DFT results

compound; symmetry; method; remark; E_form [eV atom⁻¹]; measured
Al2Ga2GeAs2Se; C2; DFT-r2SCAN; -; -0.5; -
AuCaBi; F-43m, No. 216; DFT-HSE06; -; -0.8; -
ZnSc4P4S; R3m; MACE-MPA-0 (machine-learned potential); -; -0.9; -
CuSn2Sb; R-3m, No. 166; PET-OMat-S (machine-learned potential); -; 0.1; -
Ba2SrIn4O9; R32, No. 155; SevenNet-l3i5 (machine-learned potential); -; -2.0; -
LuZr3; Pmm2, No. 25; DFT-HSE06; doubtful: it includes the strain energy of another functional's geometry; 0.0; -
Cs3ZnF6; P-1, No. 2; DFT-HSE06; -; -2.4; -
AuSn; Pnma, No. 62; DFT-HSE06; -; -0.1; AuSn (P63/mmc): formation enthalpy -30.5 kJ/mol (at 273 K, by metal solution calorimetry)
KBaSrLa3Ca6; I4mm, No. 107; optB86b-vdW; doubtful: it includes the strain energy of another functional's geometry; 0.1; -
YScAl2N4; P4/mmm, No. 123; DFT-HSE06; -; -1.3; -
Sr2Pb; Fm-3m; SCAN; -; -0.7; -
Mo3NbN4; I4/mmm, No. 139; PET-OMAD-S (machine-learned potential); -; -0.5; -